LiMgH3 (R3c), neutral Mg vacancy, 70-atom cell by DFT-PBE -> M_tot per cell 2 Bohr magnetons, maximum site-projected spin moment 0.077 Bohr magnetons
wolframite-type ScTaO4 by RPBE -> enthalpy of formation -3.11 eV/atom
SiSn (Imm2), neutral Sn-on-Si antisite (site 2 of 3), 30-atom cell, Sn-rich by SevenNet-0 (machine-learned potential) -> formation enthalpy 0.37 eV
HfTiSiGe (Pm), arsenic dopant on a germanium site (9-fold site), 12.5% As-doped by SCAN -> near-Fermi-level density of states (DOS, window half-width ≈ 0.4 eV) 0.332 states/eV per atom
Al2PAs (R3m), neutral As vacancy, under +1.2% of biaxial strain in the (0001) plane ({111} on the underlying cubic axes), 28-atom cell by r2SCAN+rVV10 -> computed largest E_g near the Fermi energy 1.452 eV, computed HOMO-LUMO energy gap ΔE_HL 0.000 eV
α-B (R-3m), neutral lithium interstitial defect, 48 atoms per supercell, pure elements as reference by SevenNet-l3i5+D3(BJ) (machine-learned potential) -> formation enthalpy -1.53 eV
WMo2S6 (Cm), ultrathin sheet, 2-layer stack by PBE+D3(BJ) -> average nearest-neighbor distance 2.402 Å, height difference Δz between the highest and lowest atoms 9.174 Å, mean interlayer spacing ⟨d⟩ 6.037 Å
γ-GaSe, ultrathin sheet, 1-layer by HSE06@PBE -> computed band gap 2.85 eV [observed: GaSe (R3m): band gap 2.3 eV (film, doped, 3 layers, 77 K, Scanning tunnelling spectroscopy)]
(11-20)-oriented HgSnCO surface (R3m), film 7.2 angstroms in thickness by DFT-r2SCAN -> EA 4.65 eV
(100)-oriented BaZnOS surface (Cmcm), film 9.8 angstroms in thickness by HSEsol -> computed E_g^dir 3.211 eV
YSc2InN4 (Pmmm), sulfur dopant on a nitrogen site (next to 2 In, 2 Sc and 2 Y), sublattice concentration 1/16 by DFT-PBE (remark: doubtful: it includes the strain energy of another functional's geometry) -> substitution energy E_sub 1.09 eV
α-SnSe, aluminum dopant on a tin site, 6.25% Al-doped by r2SCAN+rVV10 -> computed largest E_g near the Fermi energy 0.516 eV, computed HOMO-LUMO energy gap ΔE_HL 0.000 eV [observed: undoped SnSe (Pnma): band gap 0.9 eV (approximate)]
Co3Sn2S2 (R-3m), phosphorus dopant on a sulfur site, sublattice concentration 1/8 by DFT-PBEsol -> M_tot per cell 3 Bohr magnetons, maximum site-projected spin moment 0.281 Bohr magnetons
HfTiSi2 (Pmn21), Ge substituting for Si (next to 3 Hf, 2 Si and 4 Ti), 1 in 16 by DFT-PBE -> near-Fermi-level density of states (DOS, window half-width ≈ 0.4 eV) 0.359 states/eV per atom
TaMnGe4 (C2/m) by PET-OMat-S (machine-learned potential) (remark: without LO-TO splitting) -> highest optical phonon frequency at Γ 243 cm⁻¹
HfZrTiGeO8 (Pmmm) by DFT-PBE -> enthalpy of formation -2.85 eV/atom
Cs2TiBrCl5 (I4mm) by DFT (LDA) -> cell volume per atom 27.3 A^3/atom
(11-20)-oriented RbBa2PCl2 surface (P-6m2), film 8.9 angstroms in thickness by PBE0@PBE -> computed band gap 2.20 eV
(010)-oriented BeHgZnTe3 surface (Cm), film 8.5 angstroms in thickness by PW91 (remark: doubtful: it includes the strain energy of another functional's geometry) -> specific surface energy 0.19 J m⁻²
Bi3SbTe6 (Cm), ultrathin sheet, 1-layer by PBE+D3(BJ) -> energy of cleavage 0.45 J m⁻²
InGaS3 (R3c), (11-20) surface, 9.7 Å film by PET-OMat-S (machine-learned potential) -> specific surface energy 0.23 J m⁻²
C49-TiSi2 by DFT-r2SCAN -> a 3.529 Å, unit-cell parameter b 13.53 Å, c-axis length 3.565 Å, D_calc 4.059 g/cm³, average nearest-neighbor distance 2.489 Å, min. internuclear distance 2.378 Å [observed: density 3.9 g/cm³ (C49); TiSi2 (Cmcm): a = 3.55, b = 13.49, c = 3.55 Å (film, X-ray diffraction, on the paper's own axes)]
BN, tin dopant on a boron site in a sheet, sublattice concentration 1/16 by HSE06@PBE (remark: doubtful) -> ionisation energy 5.91 eV
(110)-oriented Cs2SnBr2I4 surface (Imm2), film 20.6 angstroms in thickness by RPBE (remark: doubtful: it includes the strain energy of another functional's geometry) -> specific surface energy 0.02 J m⁻²
(110)-oriented Ni2GeSi surface (Pmm2), film 6.9 angstroms in thickness by RPBE -> electron work function 4.57 eV
In6AsSb5 (P3m1), neutral Sb-on-In antisite (site 6 of 6), 36-atom cell by DFT-r2SCAN (remark: doubtful) -> M_tot per cell 0.223 Bohr magnetons, maximum site-projected spin moment 0.032 Bohr magnetons
NiSi2 (Fm-3m), (111) surface, 15.6 Å film by DFT-PBEsol -> average nearest-neighbor distance 2.317 Å, distance between the top and bottom atomic planes of the slab 13.80 Å, min. internuclear distance 2.296 Å
Ti3SnSi4S16 (I-4m2) by PBE+D3(BJ) -> D_calc 2.817 g/cm³, average nearest-neighbor distance 2.223 Å, a 6.906 Å, c-axis length 21.94 Å, average distance d_avg from Sn to the 4 nearest atoms 2.408 Å, average distance d_avg from Ti to the 4 nearest atoms 2.258 Å
(11-20)-oriented Li2TaNbO6 surface (R-3), film 7.7 angstroms in thickness by AM05 (remark: doubtful: it includes the strain energy of another functional's geometry) -> specific surface energy 1.19 J m⁻²
Si2GeC (P-4m2) by DFT-PBEsol (remark: doubtful: the cell and its end members may not have kept one structure) -> E_mix (ref. SiC and SiGe, both F-43m) 406.1 meV/atom
MgZnF4 (Cmmm), neutral F vacancy (next to 2 Mg and 1 Zn), under -2% of biaxial strain in the (001) plane ({001} on the underlying tetragonal axes), 24-atom cell by TPSS (remark: doubtful) -> M_tot per cell 1 Bohr magnetons
(10-10)-oriented CdI2-type PdTe2 surface, film 17.6 angstroms in thickness by DFT-PBE -> near-Fermi-level density of states (DOS, window half-width ≈ 0.2 eV) 0.441 states/eV per atom